First-principles data

Ta2N in P-31m (no spin) was studied in DFT-r2SCAN, where its E$_{form}$ equals -1.03 eV/atom. In the lab, Ta2N (P-31m) shows a formation enthalpy of -0.9352 eV/atom (298.15 K, combustion bomb calorimetry). Ho$_8$Cr$_7$SbO$_{32}$ in I222 was studied in r2SCAN+U, where its shear modulus equals 53 GPa and its tensile modulus equals 142 GPa. PtSi$_{29}$N$_{40}$ in P1 was studied in r2SCAN0, where its density equals 3.61 g/cm^3 and its energy relative to competing phases equals 86 meV/atom. The (210) surface of ScNi2Ga in Fm-3m (no spin) was studied in DFT-r2SCAN, where its work function Φ equals 3.78 eV. Within r2SCAN, for its lowest face, YMoN$_2$ in Pnma is found to have a surface energy of 1.78 J m⁻² and a work function of 3.77 eV. Ba$_3$Si$_4$P$_6$ in P2$_1$/m was studied in DFT-HSE06, where its volume equals 24.2 A^3/atom. As measured, Ba3Si4P6 (P21/m) has a volume of 23.99 Å³/atom (diffraction). Within DFT-r2SCAN, SrMn$_2$P$_2$ in I4/mmm is found to have a largest site-resolved magnetic moment of 3.63 μB, a magnetic polarization J of 0.00 T and an energy of the lowest non-ferromagnetic order relative to the ferromagnetic state of -465 meV per magnetic atom. Within DFT-r2SCAN, NaNi$_5$Ge$_3$ in Cmcm is found to have a density of 6.86 g/cm^3, an energy relative to competing phases of 20 meV/atom, a cohesive energy (E$_{coh}$) of 4.24 eV/atom and a DOS(E$_F$) of 0.42 per eV per atom. Within DFT-PBEsol, ZrB$_{12}$ in Fm$\bar{3}$m is found to have a volume of 7.7 A^3/atom. In the lab, it shows a volume of 7.81 Å³/atom (140 K, diffraction). Within HSE06 with spin-orbit coupling where it matters, averaged at 300 K, over all directions, Cu2GaAlTe4 in I-4 is found to have an average effective mass of holes with the HSE06 hybrid functional of 0.45 m_e. Within the study of adsorption in HSE06 (starting from r2SCAN's structures), a (31$\bar{1}$)-oriented surface of Hf$_4$BN$_2$ in C2/m is found to have an E$_{ads}$(H) from HSE06 of -0.84 eV. Within G0W0 with spin-orbit coupling, RbInTe in P6$_3$mc is found to have a calculated band-gap energy of 1.77 eV. Within DFT-HSE06, ferberite (FeWO$_4$) in P2/c is found to have a calculated direct gap E$_g$^dir of 2.01 eV and a bandgap calculated with spin–orbit coupling (SOC) of 1.99 eV. Within derived from HSE06, and from the study of doping limits (r2SCAN+rVV10, against HSE06's band edges), wurtzite InSb in P63mc is found to have a Fermi energy range ΔE$_F$ between the two doping limits of 1.84 eV. Li$_3$Tm$_4$Te$_8$ in P$\bar{3}$m1 was studied in r2SCAN+rVV10, where its density equals 6.55 g/cm^3, its energy relative to competing phases equals 36 meV/atom and its DOS(E$_F$) equals 0.25 per eV per atom. A H interstitial in K$_2$PbO$_2$ in P$\bar{1}$ was studied in the study of a defect in DD-RSH-CAM (with r2SCAN+rVV10's lattice and size correction), where its defect acceptor level above the VBM (DD-RSH-CAM) equals 3.19 eV, its distance of the deepest charge transition level from the closer band edge, calculated with DD-RSH-CAM equals 1.06 eV, its DD-RSH-CAM donor ionization energy of interstitial hydrogen (level below E$_C$) equals 1.06 eV and its DD-RSH-CAM formation energy of H_i⁺ at the VBM referenced to H$_2$ gas equals -1.78 eV. A (21$\bar{3}$2)-oriented surface of Ta$_5$Si$_3$N in P6$_3$/mcm was studied in DFT-PBEsol, where its surface energy equals 2.56 J m⁻². sodalite-type Ca$_4$Al$_6$O$_{13}$ was studied in DFT-r2SCAN, where its shear modulus equals 36 GPa and its tensile modulus equals 96 GPa. MgZrN$_2$ in R$\bar{3}$m (ion: Cu, by: interstitial, directions: 1) was studied in HSE06 (on a learned potential's structures, which DFT didn't relax again where its forces were small, with any size correction from that potential's own relaxations, and in HSE06's lattice), where its E$_m$ (Cu_i, lowest-barrier path, HSE06) equals 0.246 eV. Within DFT-r2SCAN, a (103)-oriented surface of PdZnIn in Pnma is found to have a surface energy of 0.93 J m⁻². A neutral vacant vanadium site in MgVO$_3$ in Cmcm was studied in r2SCAN+U, where its vacancy-induced change in total magnetic moment equals 1 μB. Within DFT-HSE06, Ga$_2$S$_3$ in C2/c is found to have a calculated direct gap E$_g$^dir of 3.28 eV and a bandgap calculated with spin–orbit coupling (SOC) of 3.28 eV. Experimentally, Ga2S3 (Cc) has a band gap of 3.2 eV. Experimentally, Ga2S3 (α, monoclinic, Cc) has an optical gap of 3.44 eV. BaSe$_2$ in C2/c was studied in r2SCAN+rVV10, where its elongation of the Wulff shape equals 1.04, its flatness of the equilibrium crystal habit equals 1.243, its largest {hkl} Wulff area fraction equals 55 %, its area-weighted mean surface energy from the Wulff construction equals 0.42 J m⁻², its formation energy at a particle size of 5 nm equals -1.508 eV/atom and its ECS sphericity equals 0.84. Within r2SCAN+rVV10, Tb$_2$NiBi$_4$ in P$\bar{4}$m2 is found to have an average energy of a set of vacancies of 0.96 eV. Within DFT-r2SCAN, Ti$_4$Fe$_2$As$_3$ in Amm2 is found to have a K$_0$ of 149 GPa. Within DFT-r2SCAN, CaCu$_2$O$_4$ in I4$_1$/a is found to have a density of 5.02 g/cm^3 and a cohesive energy (E$_{coh}$) of 4.54 eV/atom. Li$_4$Sc$_2$O$_5$ in Cmmm was studied in DFT-HSE06, where its calculated direct gap E$_g$^dir equals 5.10 eV. Ba$_2$CuO$_2$Cl in R$\bar{3}$m was studied in DFT-HSE06, where its calculated direct gap E$_g$^dir equals 3.89 eV. Hf$_2$Mn$_3$Ir in R$\bar{3}$m was studied in DFT-r2SCAN (remark: the magnetic order is undecided), where its net spin moment equals 0.00 μB per atom. Within r2SCAN+rVV10, the (100) surface of NdTe in Fm-3m is found to have a surface energy of 0.52 J m⁻². A (101)-oriented surface of CaLa$_4$N$_4$ in I4/m was studied in DFT-r2SCAN, where its work function Φ equals 2.47 eV. NaSi$_2$N$_3$ in Cmc2$_1$ was studied in derived from HSE06, and from the study of doping limits (r2SCAN+rVV10, against HSE06's band edges), where its Fermi energy range ΔE$_F$ between the two doping limits equals 4.53 eV.